First-principles data

Compound; Symmetry; Case; Functional; Remark; Result; measured
tetragonal magnesium metaniobate; P-421m; -; PBEsol; -; "calculated max. energy gap near EF 2.572 eV; calculated energy gap between occupied and unoccupied states 2.572 eV"; MgNb2O6 (Pbcn): optical gap 4.2 eV (single crystal, 15 K, optical absorption edge)
monoclinic ordered Sn0.25Si0.75O2; C2/m; -; HSE06@PBE; -; "calculated max. energy gap near EF 5.552 eV; calculated energy gap between occupied and unoccupied states 5.552 eV"; -
monoclinic ordered Ge0.5Si0.5O2; P21/c; neutral Ge on the Si site, 36-atom cell; PBEsol; -; "calculated max. energy gap near EF 2.545 eV; calculated energy gap between occupied and unoccupied states 2.545 eV"; -
monoclinic Sc2Ti2O7; C2/m; -; HSE03; -; "calculated max. energy gap near EF 5.057 eV; calculated energy gap between occupied and unoccupied states 5.057 eV"; -
rhombohedral ordered Sc0.6In0.4N; R-3m; substitutional Sn impurity at the In site, 1 in 6; PBEsol; -; "calculated max. energy gap near EF 1.125 eV; calculated energy gap between occupied and unoccupied states 0.000 eV"; -
tetragonal ordered Hf0.75Zr0.25O2; I-42m; neutral interstitial Hf, 24-atom cell; HSE06@PBE; -; "calculated max. energy gap near EF 2.841 eV; calculated energy gap between occupied and unoccupied states 0.921 eV"; -
Ga2TeSe; P-6m2; -; PBE0@PBE; -; "calculated max. energy gap near EF 1.410 eV; calculated energy gap between occupied and unoccupied states 1.410 eV"; GaTe0.5Se0.5 (alloy, monoclinic, C2/m): band gap 1.8 eV (nanostructure, photoluminescence)
rhombohedral ordered Al0.5In0.5N; R3m; neutral In vacancy, 28-atom cell; HSE06; -; "calculated max. energy gap near EF 1.258 eV; calculated energy gap between occupied and unoccupied states 1.258 eV; total magnetization of the cell 3 Bohr magnetons; largest local spin magnetic moment μ_spin 0.611 Bohr magnetons"; Al0.5In0.5N (alloy, wurtzite, P63mc): optical gap 2.56 eV (film, sputtered on sapphire, degenerate n-type 10^20-10^21 cm-3, Burstein-Moss shifted)
monoclinic ScAlIn2N4; P2/m; substitutional Sn impurity at the In site (site 2 of 2), under -1% of biaxial strain in the (001) plane (on the ordered crystal's own axes), 1 in 8; PBE; -; "calculated max. energy gap near EF 0.888 eV; calculated energy gap between occupied and unoccupied states 0.000 eV"; -
tetragonal Mg3SeTe2; I-4m2; neutral Mg vacancy (next to 2 Se and 2 Te), 30-atom cell; HSE06@PBE; doubtful; calculated max. energy gap near EF 1.763 eV; -
3C-carborundum; F-43m; neutral Si vacancy, 32-atom cell; PBEsol; doubtful; calculated max. energy gap near EF 0.376 eV; undoped SiC (F-43m): band gap 2.3 eV
wurtzite magnesium telluride; -; neutral Cu interstitial, under -0.75% of biaxial strain in the (0001) plane, 36-atom cell; B3LYP; doubtful: the step to a band edge, which was taken from another method's bands, may not hold here; "calculated max. energy gap near EF 2.024 eV; calculated energy gap between occupied and unoccupied states 0.628 eV"; undoped MgTe (β, wurtzite, P63mc): band gap 3.49 eV (direct)